Within SevenNet-l3i5 (machine-learned potential), cubic PbTiO3 in Pm-3m (remark: without LO-TO splitting) is found to have a top zone-centre optical mode of 470 cm⁻¹. In experiments on PbTiO3 (tetragonal perovskite, P4mm), the highest zone-centre phonon is 626.8 cm⁻¹ (ceramic, 300 K, unpolarised Raman).